Computed values

Calculations on LaYTaNbO8 [C2] with GGA-PBEsol yield an average distance d_avg from Nb to the 4 nearest atoms of 1.898 Å and an average distance d_avg from Ta to the 4 nearest atoms of 1.911 Å.
With RPBE, we obtain for the (11-20) surface of alpha-GeTe [R3m] (12.7 Å film) (remark: doubtful: it includes the strain energy of another functional's geometry) a specific surface energy of 0.09 J m-2.
Calculations on Al2PAs [P3m1] with GGA-PBE yield an a-axis length of 3.964 Å, a lattice constant c of 6.512 Å, a D_calc of 2.996 g cm⁻³, an average nearest-neighbor distance of 2.412 Å and a minimum distance between any two atoms of 2.394 Å.
Calculations on Ba3Sr [Fm-3m] with PET-MAD-S 1.6 (machine-learned potential) yield a formation enthalpy of 0.00 eV/atom.
With GGA-PBEsol, we obtain for Zr3CN [R-3] an elastic tensor component C33 of 347.9 GPa and an elastic tensor component C44 of 105.4 GPa.
With DFT-LDA, we obtain for a (100)-cut slab of tin antimonide (SnSb) (t ≈ 9 Å, outermost Sn atoms replaced with Pb) a computed band-gap energy of 0.00 eV.
Calculations on a 2D sheet of beta-indium monoselenide [P63/mmc] (thickness of 2 layers) with PBE+D3(BJ) (remark: without LO-TO splitting) yield an ω_max(Γ) of 226 cm⁻¹.
Calculations on KTiSe2 [R3m] with GGA-PBEsol yield an a-axis length of 3.731 Å, a lattice constant c of 22.87 Å, a D_calc of 4.427 g cm⁻³, an average nearest-neighbor distance of 2.742 Å and a minimum distance between any two atoms of 2.602 Å.
With GGA-PBE, we obtain for ordered In0.5Ga0.5N (010) [Pmc21] (11.7 Å thick film) a computed band-gap energy of 0.62 eV. As measured, In0.5Ga0.5N (alloy, wurtzite, P63mc) has a band gap of 1.75 eV (film, 295 K, optical absorption).
Calculations on ordered Ga0.25Al0.75 (010) [C2/m] (11.7 Å thick film) with GGA-PBE yield a specific surface energy of 0.80 J m-2.
With r²SCAN, we obtain for the (11-20) surface of WMoC2 [P-6m2] (4.3 Å film) a specific surface energy of 3.80 J m-2.
Calculations on the (11-20) surface of GeSi3 [R3m] (3.9 Å film, hydrogen-capped) with AM05 yield a computed band-gap energy of 2.09 eV.